DFT results

compound, space group, system, experimental value, method, remark, highest zone-center phonon frequency [cm-1]
WSeTe, -, "two-dimensional (2D) nanosheet, +2% equibiaxial in-plane strain", -, CHGNet 0.3.0 (machine-learned potential), without LO-TO splitting, 221
Ge2As2Te5, P-3m1, +2.4% biaxial strain in the (0001) plane, -, DFT-LDA, without LO-TO splitting, 184
scandium tantalum oxide (ScTaO4), "Cmmm, #65", -, -, SevenNet-0 (machine-learned potential), without LO-TO splitting, 764
B2PSb, R3m, at 8 GPa, -, PET-MAD-S 1.6 (machine-learned potential), without LO-TO splitting, 834
Ge2Si, Fm-3m, -, -, r2SCAN meta-GGA, without LO-TO splitting, 227
Co4GeSi3, R3, at 8 GPa, -, SevenNet-0 (machine-learned potential), without LO-TO splitting, 431
Cu4CoPtNi2 intermetallic, "P4/mmm, #123", -, -, MACE-MPA-0 (machine-learned potential), without LO-TO splitting, 236
TiGa3 intermetallic, "Pm-3m, #221", -, -, r2SCAN meta-GGA, without LO-TO splitting, 249
molybdenum tungsten sulfide (MoWS4), -, "two-dimensional (2D) nanosheet, +1.5% equibiaxial in-plane strain", -, PET-MAD-S 1.6+D3(BJ) (machine-learned potential), without LO-TO splitting, 417
NiIn2 intermetallic, "Fm-3m, #225", -, -, PET-OMat-S (machine-learned potential), without LO-TO splitting, 166
MgZnSe2, P-4m2, -, -, DFT-LDA, without LO-TO splitting, 312
MoSn2 intermetallic, "I4/mmm, #139", -, -, GGA-PBEsol, without LO-TO splitting, 217
B20 FeSi, -, "under biaxial strain of +2% in the (111) plane, other dimensions fixed", "unstrained FeSi (cubic B20, P213): highest zone-centre phonon = 436 cm⁻¹ (Raman scattering)", GGA-PBEsol, without LO-TO splitting, 462
AgAl intermetallic, "Pmmn, #59", -, -, GGA-PBE, without LO-TO splitting, 278
cobalt platinum nickel silicide (Co2PtNiSi4), "Pm, #6", -, -, GFN1-xTB (tight binding), doubtful: it relaxed to a cell whose proportions differ from the given one's by over 8%; without LO-TO splitting, 385
iron selenide (FeSe), -, two-dimensional (2D) nanosheet, -, MACE-MPA-0 (machine-learned potential), without LO-TO splitting, 278